Calculated properties

compound	space group	case	theory	remark	result	measured
tetragonal MgGa2SiN4	No. 121	-	LDA	-	volume 11 Å³/atom	-
Cu2Zn4AlSi	P-6m2	on the lattice of Pt2Zn4AlSi	LDA	-	density of states within about 0.2 eV of the Fermi level 0.296 states/eV per atom	-
hexagonal ScNi6P4	No. 187	-	SevenNet-l3i5 (machine-learned potential)	without LO-TO splitting	highest zone-center phonon 396 cm-1	-
rhombohedral Ni2SnPbO6	No. 146	-	optPBE-vdW	-	magnetic moment 0.4 μB/atom	-
SrGe2Te3	P-3m1	-	rev-vdW-DF2	-	elastic Debye temperature 246.2 K	-
tetragonal KAgPo	No. 129	-	PET-MAD-S 1.6 (machine-learned potential)	without LO-TO splitting	highest zone-center phonon 119 cm-1	-
tetragonal CuAlSnSe4	No. 82	-	r²SCAN	-	lattice constant a 5.609 Å; lattice constant c 11.19 Å; density 4.955 g/cm³; mean distance to the nearest neighbour 2.434 Å	-
tetragonal ZrTiAu8	No. 83	-	GGA-PBEsol	-	volume 17 Å³/atom	-
MgLa2GeO6	R-3	-	LDA+U	-	volume 11 Å³/atom	-
triclinic ZnIn2S2Se2	No. 1	pressurized to 2 GPa	r²SCAN	without LO-TO splitting	highest zone-center phonon 325 cm-1	-
rhombohedral Ga5N3As2	No. 160	pressurized to 2.5 GPa	r²SCAN	without LO-TO splitting	highest zone-center phonon 656 cm-1	-
Sc2AuCuGe2	P3m1	-	AM05	-	volume 17 Å³/atom	-
hexagonal Rb2CdZnAs2	No. 187	-	LDA	-	formation energy -0.4 eV/atom	-
Sc3NiCu2	Cmmm	+3% biaxial strain in the (001) plane, other dimensions held	HSE	-	computed band gap 0.0 eV	-
cubic Cr2Ni	No. 227	at the lattice parameters of Cr2Ir	PET-OMat-S (machine-learned potential)	-	lowest optical phonon at the zone centre (negative if imaginary) 108.8 cm⁻¹	-
orthorhombic Mg4ZnS2Se3	No. 44	+0.75% (001) biaxial strain	HSE	-	computed band gap 3.6 eV	-
ZnNiP	P4/nmm	-	r²SCAN	-	resistivity from phonons at 300 K (in the basal plane) 17.98 μΩ cm; resistivity from phonons at 300 K (along c) 26.92 μΩ cm; electron-phonon coupling constant λ 0.392; electrons' mean free path at 300 K 6.024 nm	-
hexagonal SrO	No. 194	wurtzite input cell	rigid-ion Morse (force field)	-	volume 21 Å³/atom	SrO (Fm-3m): volume = 17.01 Å³/atom (diffraction)
delafossite CuGaO2	R-3m	-	HSE	-	computed band gap 2.4 eV	band gap = 2.55 eV (powder, optical absorption)
tetragonal TaAu	No. 129	-	optB88-vdW	-	density of states within about 0.2 eV of the Fermi level 0.800 states/eV per atom; mean Fermi velocity 4.991 10⁵ m/s	-
orthorhombic Pb3CdTe4	No. 47	+1% (001) biaxial strain	HISS+SOC	-	computed band gap 0.0 eV	-
TaNbMoRh	F-43m	-	RPA@r2SCAN	-	formation energy -0.3 eV/atom	-
rhombohedral Cd5Sn3Se8	No. 166	-3% (0001) biaxial strain	LDA	-	volume 23 Å³/atom	-
tetragonal BVO4	No. 141	-	GGA-PBEsol	-	computed band gap 1.2 eV	-
monoclinic CsI2	No. 12	-	GGA-PBEsol	-	static dielectric constant 11	-
tetragonal Ta2Se	No. 129	+0.8% uniaxial deformation along [100]	HSE06+D3(BJ)	-	lowest optical phonon at the zone centre (negative if imaginary) 59.12 cm⁻¹	-
rhombohedral Cd3HgSe4	No. 160	-	GGA-PBEsol	doubtful	mean lattice thermal conductivity at 300 K 2.149 W/(m K); lattice thermal conductivity along the c axis at 300 K 1.538 W/(m K); mean lattice thermal conductivity at 300 K with a single isotope of each element 2.183 W/(m K)	-
trigonal Mg2Be2SSe3	No. 156	-	GGA-PBEsol	-	elastic Debye temperature 305.4 K	-
hexagonal Ti2NbAlC2	No. 186	-	PET-OMat-S (machine-learned potential)	-	volume 13 Å³/atom	-
rhombohedral Rh4Bi4Se3S	No. 146	+0.8% uniaxial deformation along [11-20]	optB88-vdW	-	computed smallest direct gap 0.693 eV	-
cubic MgLu3O	No. 221	-	PET-OMAD-S (machine-learned potential)	-	shear modulus (Hill average) 38.80 GPa; Young's modulus (Hill average) 99.50 GPa; elastic constant C11 110.7 GPa; elastic constant C12 58.90 GPa; elastic constant C44 50.86 GPa; Poisson's ratio (Hill average) 0.282	-
L10 MnPd	-	+3% axial strain along [001] at fixed cross-section	HSE	-	density of states within about 0.4 eV of the Fermi level 0.245 states/eV per atom; highest zone-centre vibration of the computed cell 201.3 cm⁻¹; largest spin moment on one atom 4.550 μB; energy relative to the unstrained cell 7.321 meV/atom; uniaxial stress, positive in tension 4.848 GPa	unstrained MnPd (CuAuI type, P4/mmm): ordered moment = 4.4 μB (for Mn, 298 K, neutron diffraction)